## rhombohedral FeLaO3, transition: Néel
r2SCAN+U fit to orders, Monte Carlo results
antiferromagnetic ordering temperature T_N by total-energy mapping: 643 K
measured: FeLaO3 (perovskite, Pnma): Néel temperature = 460 °C (magnetization vs temperature)

## FeVO4 (I41md), transition: Néel
r2SCAN fit to orders, Monte Carlo results
antiferromagnetic ordering temperature T_N by total-energy mapping: 207 K
measured: FeVO4 (P-1): Néel temperature = 22 K (Mössbauer)

## La2Mn2O2S3 (I-4m2), transition: Néel
r2SCAN fit to orders, Monte Carlo results
antiferromagnetic ordering temperature T_N by total-energy mapping: 177 K

## FeCsO2 (I-42d), transition: Néel
r2SCAN fit to orders, Monte Carlo results
antiferromagnetic ordering temperature T_N by total-energy mapping: 1190 K

## Sr2GeTcO6 (P2/c), transition: Néel
r2SCAN fit to orders, Monte Carlo results
antiferromagnetic ordering temperature T_N by total-energy mapping: 656 K

## MnNiK2Cl6 (P4/mmm)
r2SCAN+U+rVV10 fit to orders, Monte Carlo results
antiferromagnetic ordering temperature T_N by total-energy mapping: 255 K

## Ni(OH)2 (P-3m1)
r2SCAN+U+rVV10 fit to orders, Monte Carlo results
antiferromagnetic ordering temperature T_N by total-energy mapping: 17 K
measured: Néel temperature = 24.8 K (by magnetometry)

## FeTlO2 (R32), transition: Néel
r2SCAN fit to orders, Monte Carlo results
antiferromagnetic ordering temperature T_N by total-energy mapping: 1073 K

## FeCsF4 (P4/mmm)
r2SCAN+U fit to orders, Monte Carlo results
antiferromagnetic ordering temperature T_N by total-energy mapping: 202 K
measured: FeCsF4 (P4/nmm): Néel temperature = 160 K

## NiAc2O4 (I4/mmm), transition: Néel
r2SCAN+U fit to orders, Monte Carlo results
antiferromagnetic ordering temperature T_N by total-energy mapping: 173 K

## MnFe2O2F4 (P42/mnm), transition: Néel
r2SCAN+U+rVV10 fit to orders, Monte Carlo results
antiferromagnetic ordering temperature T_N by total-energy mapping: 360 K